Simulation summary

1. Ti3Mo3Ge2Si (P-62m): LDA atomic volume 14.8 Å3/atom
2. In4AlPSb4 (R3m): PBEsol heat of formation -0.08 eV/atom
3. KLi2SbS4 (I-42m), +3% shear strain between [110] and [001]: r2SCAN softest optical mode frequency at q = 0 (negative if unstable) 89.30 cm-1, relative permittivity εr (electronic contribution, averaged over directions) 4.121, mean long-wavelength refractive index 2.030
4. TaNi6Ga (P-6m2): r2SCAN intrinsic resistivity at 300 K 34.2 μΩ cm
5. SnCdSeTe (Pmn2_1), lattice parameters set to SnGeSeTe values: r2SCAN+rVV10 softest optical mode frequency at q = 0 (negative if unstable) 22.54 cm-1
6. Ca2HfTiSb4 (P2/m): HSE06 (remark: without LO-TO splitting) maximum zone-center phonon frequency (no LO-TO splitting) 221 cm-1
7. MnPtCu2 (I4/mmm): HISS net magnetization 1.15 μB/atom
8. InSnTe3 (P-31m): rVV10 (remark: without LO-TO splitting) maximum zone-center phonon frequency (no LO-TO splitting) 187 cm-1
9. Ga2AlSbAs2 (C222): HSE06 atomic volume 20.1 Å3/atom
10. Rb2AlH5 (P4/mmm): HSE06 computed VBM–CBM gap 3.23 eV
11. Sr2SnPbBr8 (C2/m): vdW-DF3-opt2 (remark: doubtful: it includes the strain energy of another functional's geometry) SrSnBr4–SrPbBr4 mixing energy (P2/m endmembers as reference) 0.068 meV/atom
12. CsRbAl2S4 (C2): PBEsol bulk elastic modulus 17 GPa
13. LuSc2Ga2N5 (R-3m): r2SCAN softest optical mode frequency at q = 0 (negative if unstable) 69.05 cm-1, lattice thermal conductivity perpendicular to the c axis at 300 K 6.141 W/m·K
14. Mg2CdBN3 (P6_3/mmc): PBEsol atomic volume 13.7 Å3/atom
15. Ba3Hf3Sb2P4 (P-1): PBEsol D(E) averaged from about 0.4 eV below to about 0.4 eV above EF 0.298 states/eV per atom
16. V3Si (Pm-3m): r2SCAN D(E) averaged from about 0.2 eV below to about 0.2 eV above EF 1.243 states/eV per atom, Fermi-surface average of vF 1.902 10⁵ m/s, Drude ħω_p (rms average over x, y and z) 3.742 eV, orientation-averaged ρλ product 8.376 10⁻¹⁶ Ω m² [expt.: V3Si (Pm-3n): plasma energy = 3.4 eV (Drude fit to optical constants)]
17. Ag2ZnSnS4 (Pc): N12 atomic volume 22.5 Å3/atom
18. Al4Se3S3 (Cm), uniaxial strain ∥ [001]: -1%: rVV10 (remark: without LO-TO splitting) maximum zone-center phonon frequency (no LO-TO splitting) 482 cm-1
19. BaSrZnP2 (Cmc2_1): HSE06 heat of formation -1.06 eV/atom
20. Li2In2S3Se (C2): r2SCAN+D3(BJ)-ATM (remark: doubtful: it includes the strain energy of another functional's geometry) heat of formation -1.16 eV/atom
21. CuGaSn (P4/nmm): r2SCAN heat of formation 0.03 eV/atom
22. Mg4Cd2TeSe5 (P1): PBEsol (remark: without LO-TO splitting) maximum zone-center phonon frequency (no LO-TO splitting) 291 cm-1
23. InBi3Sb4O12 (P1): r2SCAN crystal density 6.792 g/cc, average nearest-neighbor distance 2.020 angstrom, cell length b 5.607 angstrom, cell parameter along the c axis 12.21 angstrom, mean separation ⟨d⟩ between bismuth and its 5 closest neighbors 2.289 angstrom, mean separation ⟨d⟩ between indium and its 5 closest neighbors 2.134 angstrom
24. Ba2SrPbTeS3 (Pm): PBEsol (remark: doubtful) me* 0.49 m₀